LDA gives S substituting for Br (2-fold site) in InCdBr3 (Pnma) (1 in 24) (remark: doubtful) a calculated widest gap near the Fermi level of 1.213 eV. r2SCAN predicts that CuNbO3 (P-1) has a calculated widest gap near the Fermi level of 1.329 eV and a calculated gap between filled and empty levels of 1.329 eV. In the lab, CuNbO3 (monoclinic, C2/m) shows a band gap of 2.0 eV. HSE06 predicts that Au_Ca in post-titanite CaGe₂O₅ (1 out of 4) has a calculated widest gap near the Fermi level of 2.295 eV, a calculated gap between filled and empty levels of 2.295 eV, a net spin moment of the cell of 1 μB and a largest spin moment on one atom of 0.582 μB. HSE06 gives Cd_Zn (site 1 of 2) in MgZn₃Te₄ (Amm2) (5.56% Cd-doped) a calculated widest gap near the Fermi level of 2.146 eV and a calculated gap between filled and empty levels of 2.146 eV. Experiment gives undoped MgZn3Te4 (alloy, F-43m) a band gap of 2.4 eV (UV-vis-NIR transmittance). HSE06 predicts that Pb₃SSeTe (Imm2) has a calculated widest gap near the Fermi level of 0.740 eV and a calculated gap between filled and empty levels of 0.740 eV. r2SCANh predicts that Mg₃Cd₄S₆Se (Cm) has a calculated widest gap near the Fermi level of 2.656 eV and a calculated gap between filled and empty levels of 2.656 eV. LDA predicts that V_O× (next to 1 Ge and 2 Si) in GeSiO₄ (P4̄2₁m) (calculated in a cell of 24 atoms) has a calculated widest gap near the Fermi level of 2.491 eV and a calculated gap between filled and empty levels of 2.491 eV. HSE06 gives In substituting for Pb in PbSnS2 (P21/c) (1 in 8) a calculated widest gap near the Fermi level of 0.845 eV and a calculated gap between filled and empty levels of 0.000 eV. As measured, undoped PbSnS2 (Pnma) has an optical gap of 1.05 eV. HSE06 gives Sb_Bi× in Li₂BiSbTe₄ (P2/m) (calculated in a cell of 32 atoms) a calculated widest gap near the Fermi level of 1.247 eV and a calculated gap between filled and empty levels of 1.247 eV. HISS predicts that Ge_Cu in 2H-YCuO₂ (P6₃/mmc) (1 out of 8) (remark: doubtful) has a calculated widest gap near the Fermi level of 1.202 eV. As measured, undoped YCuO2 (phase not stated) has an optical gap of 3.5 eV. r2SCAN+D4 gives Tl substituting for Hg in Mg3HgSe4 (P-43m) (1 in 4) a calculated widest gap near the Fermi level of 1.099 eV and a calculated gap between filled and empty levels of 0.000 eV. PBEsol predicts that V_Ba× (site 3 of 3) in Ba₄SeTe₃ (Pmmm) (calculated in a cell of 32 atoms) (remark: doubtful: the moment doesn't fit the electron count, so bands are partly filled on this k-mesh) has a calculated widest gap near the Fermi level of 1.609 eV and a calculated gap between filled and empty levels of 0.000 eV. BEEF-vdW gives C substituting for O (3-fold site) in M-YTaO4 (C2/c) (3.12% C) (remark: doubtful) a calculated widest gap near the Fermi level of 1.519 eV. In experiments on undoped YTaO4 (C2/c), the optical gap is 5.0 eV (single crystal, absorption edge from Tauc plots of polarized transmittance). r2SCANh predicts that Snᵢ× in Sr₅Sn₃ (Fmmm) (calculated in a cell of 32 atoms) (remark: doubtful) has a calculated widest gap near the Fermi level of 0.233 eV and a calculated gap between filled and empty levels of 0.233 eV. LDA gives MgZnSe2 (P1) a calculated widest gap near the Fermi level of 1.610 eV and a calculated gap between filled and empty levels of 1.610 eV. HSE06 gives As_Te (site 1 of 2) in Cu₂HgSiSTe₃ (Cm) (1 out of 12) a calculated widest gap near the Fermi level of 0.728 eV and a calculated gap between filled and empty levels of 0.000 eV. DD-PBE0 gives Te_I in CaMn₂I₆ (P3̄1m) (1 out of 18) a calculated widest gap near the Fermi level of 1.931 eV, a net spin moment of the cell of 29 μB and a largest spin moment on one atom of 4.529 μB. HSE06 predicts that Cu_Ag in rhombohedral silver fulminate (AgNCO) (1 out of 6) has a calculated widest gap near the Fermi level of 3.979 eV and a calculated gap between filled and empty levels of 3.979 eV. HISS gives HfSn3Se8 (P-1) a calculated widest gap near the Fermi level of 0.231 eV and a calculated gap between filled and empty levels of 0.231 eV. CAM-B3LYP gives V_S× in Pt₂SSe (P4̄m2) (calculated in a cell of 32 atoms) a calculated widest gap near the Fermi level of 3.630 eV and a calculated gap between filled and empty levels of 3.630 eV. PBEsol gives Fᵢ× in ScSi₂NbO₈ (I4̄) (calculated in a cell of 48 atoms) a calculated widest gap near the Fermi level of 2.146 eV and a calculated gap between filled and empty levels of 0.282 eV. PBE0-1/3 gives Al_Ga (site 3 of 4) in InGa₄N₅ (Cm) (1 out of 12) a calculated widest gap near the Fermi level of 3.785 eV and a calculated gap between filled and empty levels of 3.785 eV. Experiment gives InGa4N5 (alloy, P63mc) a band gap of 2.66 eV (film, 45 nm, band-edge photoluminescence peak). rVV10 gives Bi_As (3-fold site) in diarsenic tritelluride (P1̄) (1 out of 20) a calculated widest gap near the Fermi level of 0.368 eV and a calculated gap between filled and empty levels of 0.368 eV. Measurements on undoped As2Te3 (amorphous) find an optical gap of 0.82 eV (298 K, Tauc gap). HSE06 gives Ga_Si (site 1 of 6) in PtSi₃As₂ (P1) (1 out of 18) a calculated widest gap near the Fermi level of 0.539 eV and a calculated gap between filled and empty levels of 0.000 eV. HSE06 predicts that Pt_Mg in anti-bixbyite trimagnesium dinitride (1 out of 24) has a calculated widest gap near the Fermi level of 1.579 eV and a calculated gap between filled and empty levels of 1.579 eV. Measurements on undoped Mg3N2 (anti-bixbyite, Ia-3) find a band gap of 2.8 eV. PBEsol gives Pb_Li in lithium yttrium double tungstate (P2/c) (1 out of 4) a calculated widest gap near the Fermi level of 2.582 eV and a calculated gap between filled and empty levels of 0.000 eV. HSE06 gives S substituting for Se (next to 1 Ga and 3 Zn) in AgZn2GaSe4 (Pm) (1 in 16) a calculated widest gap near the Fermi level of 0.532 eV and a calculated gap between filled and empty levels of 0.532 eV. rVV10 predicts that gray elemental selenium has a calculated widest gap near the Fermi level of 0.563 eV and a calculated gap between filled and empty levels of 0.563 eV. In the lab, it shows a band gap of 1.8 eV (hexagonal selenium, quoted experimental value). N12-SX predicts that In substituting for Sc in Sc2MnS4 (I41/amd) (1 in 8) (remark: not the ground state) has a calculated widest gap near the Fermi level of 1.694 eV, a calculated gap between filled and empty levels of 1.694 eV, a net spin moment of the cell of 20 μB and a largest spin moment on one atom of 4.274 μB. HISS gives Nᵢ× in In₆NP₅ (Pmm2) (calculated in a cell of 24 atoms) a calculated widest gap near the Fermi level of 0.750 eV, a calculated gap between filled and empty levels of 0.750 eV, a net spin moment of the cell of 1 μB and a largest spin moment on one atom of 0.239 μB. HSE06 gives a 2D sheet of Ge₂SnF₈ a calculated widest gap near the Fermi level of 5.017 eV and a calculated gap between filled and empty levels of 5.017 eV. HSE06 gives Bi_Te in W₂Se₃Te (Pmm2) (1 out of 4) (remark: doubtful: a hybrid seldom loses a moment, so this one has probably kept a false state from its start) a calculated widest gap near the Fermi level of 0.850 eV, a calculated gap between filled and empty levels of 0.000 eV, a net spin moment of the cell of 0.000 μB and a largest spin moment on one atom of 0.000 μB.